Calculated properties

Crystal; Symmetry; Case; experiment; Functional; Result
ordered InGa0.5Al0.5O3; P-6m2, #187; +1% biaxial strain parallel to (11-20); -; DFT (PBEsol); "cell parameter a 3.310 angstrom; cell parameter along the c axis 12.11 angstrom; mass per unit volume 6.167 g/cm3; nearest-neighbor distance averaged over all atoms 1.972 angstrom; shortest In–neighbor distance in the first coordination shell 2.185 angstrom; distance from indium to the furthest atom in its first coordination sphere 2.200 angstrom"
cubic SrZrO3; Pm-3m, #221; external pressure of 5 GPa; "SrZrO3 (cubic perovskite, Pm-3m) at ambient pressure: a = 4.154 Å; SrZrO3 (cubic, Pm-3m) at ambient pressure: density = 5.48 g/cm³ (theoretical (X-ray) density)"; DFT (PBE); "cell parameter a 4.130 angstrom; mass per unit volume 5.348 g/cm3; nearest-neighbor distance averaged over all atoms 2.236 angstrom; mean distance d_avg of the 6 nearest atoms from the Zr site 2.065 angstrom"
ordered Sn0.5Ge2.5N4; R-3m, #166; -; -; DFT (r2SCAN); "cell parameter a 5.903 angstrom; cell parameter along the c axis 14.60 angstrom; mass per unit volume 6.715 g/cm3; nearest-neighbor distance averaged over all atoms 1.944 angstrom"
ordered Ge2.5Si0.5N4; F-43m, #216; -; -; DFT (r2SCAN); "cell parameter a 8.143 angstrom; mass per unit volume 6.191 g/cm3; nearest-neighbor distance averaged over all atoms 1.881 angstrom"
LuSbPNF2; Pm, #6; +1.6% biaxial strain parallel to (010); -; DFT (PBE); "cell parameter a 7.195 angstrom; lattice parameter b 3.741 angstrom; cell parameter along the c axis 8.444 angstrom; mass per unit volume 5.600 g/cm3; nearest-neighbor distance averaged over all atoms 2.162 angstrom; shortest Lu–neighbor distance in the first coordination shell 2.017 angstrom"
SnSiGeO6; P2, #3; -; -; DFT (LDA); "cell parameter a 5.326 angstrom; lattice parameter b 5.964 angstrom; cell parameter along the c axis 5.451 angstrom; mass per unit volume 3.438 g/cm3; nearest-neighbor distance averaged over all atoms 1.682 angstrom; conventional unit cell angle β 118.4 degrees"
Ta7TiC8; Pmmm, #47; +1.6% biaxial strain parallel to (001); -; DFT (PBE); "cell parameter a 3.205 angstrom; lattice parameter b 4.543 angstrom; cell parameter along the c axis 12.50 angstrom; mass per unit volume 12.87 g/cm3; nearest-neighbor distance averaged over all atoms 2.234 angstrom; shortest C–neighbor distance in the first coordination shell 2.219 angstrom"
ZrMo5N6; C2/m, #12; +2% biaxial strain parallel to (010); -; DFT (PBEsol); "cell parameter a 15.16 angstrom; lattice parameter b 2.839 angstrom; cell parameter along the c axis 5.805 angstrom; mass per unit volume 8.704 g/cm3; nearest-neighbor distance averaged over all atoms 2.168 angstrom; shortest Zr–neighbor distance in the first coordination shell 2.257 angstrom"
ordered Sc0.8Al0.2N; C2/m, #12; -; -; DFT (PBE); "cell parameter a 10.39 angstrom; lattice parameter b 3.136 angstrom; cell parameter along the c axis 7.682 angstrom; mass per unit volume 4.207 g/cm3; nearest-neighbor distance averaged over all atoms 2.187 angstrom; conventional unit cell angle β 119.2 degrees"
Hf2S3O; P21; -1.6% biaxial strain in the (100) plane; -; DFT (PBE); "cell parameter a 5.949 angstrom; lattice parameter b 5.887 angstrom; cell parameter along the c axis 6.495 angstrom; mass per unit volume 6.882 g/cm3; nearest-neighbor distance averaged over all atoms 2.293 angstrom; shortest O–neighbor distance in the first coordination shell 2.099 angstrom"
TiSiO4; C2, #5; +1.5% biaxial strain parallel to (100); -; DFT (PBE); "cell parameter a 9.165 angstrom; lattice parameter b 5.367 angstrom; cell parameter along the c axis 9.429 angstrom; mass per unit volume 2.004 g/cm3; nearest-neighbor distance averaged over all atoms 1.707 angstrom; shortest Ti–neighbor distance in the first coordination shell 1.815 angstrom"
Ge3Si3N8; C2; -1% biaxial strain in the (010) plane; -; DFT (PBE); "cell parameter a 9.339 angstrom; lattice parameter b 6.757 angstrom; cell parameter along the c axis 6.554 angstrom; mass per unit volume 4.659 g/cm3; nearest-neighbor distance averaged over all atoms 1.767 angstrom; shortest Si–neighbor distance in the first coordination shell 1.733 angstrom"
GaAlO3; R3c, #161; +1.5% uniaxial strain parallel to [0001]; -; DFT (PBEsol); "cell parameter a 4.875 angstrom; cell parameter along the c axis 13.40 angstrom; mass per unit volume 5.226 g/cm3; nearest-neighbor distance averaged over all atoms 1.889 angstrom; shortest Ga–neighbor distance in the first coordination shell 1.919 angstrom; distance from gallium to the furthest atom in its first coordination sphere 2.098 angstrom"
MnFe2Ni3; Pmmm, #47; -; -; DFT (PBEsol); "cell parameter a 2.450 angstrom; lattice parameter b 3.547 angstrom; cell parameter along the c axis 7.373 angstrom; mass per unit volume 8.881 g/cm3; nearest-neighbor distance averaged over all atoms 2.449 angstrom; shortest Mn–neighbor distance in the first coordination shell 2.450 angstrom"
ordered Mg0.75Cd0.125Zn0.125O; P4/mmm, #123; +0.75% biaxial strain parallel to (001); -; DFT (PBE); "cell parameter a 4.396 angstrom; cell parameter along the c axis 8.627 angstrom; mass per unit volume 4.497 g/cm3; nearest-neighbor distance averaged over all atoms 2.117 angstrom; shortest O–neighbor distance in the first coordination shell 2.012 angstrom; distance from oxygen to the furthest atom in its first coordination sphere 2.302 angstrom"
polar orthorhombic ZrO2; -; +3% biaxial strain parallel to (100); "ZrO2 (Pca21): a = 5.26, b = 5.068, c = 5.077 Å (diffraction, on the paper's own axes); unstrained ZrO2 (phase not stated): density = 5.827 g/cm³"; DFT (PBE); "cell parameter a 5.219 angstrom; lattice parameter b 5.255 angstrom; cell parameter along the c axis 5.284 angstrom; mass per unit volume 5.648 g/cm3; nearest-neighbor distance averaged over all atoms 2.110 angstrom; shortest O–neighbor distance in the first coordination shell 2.082 angstrom"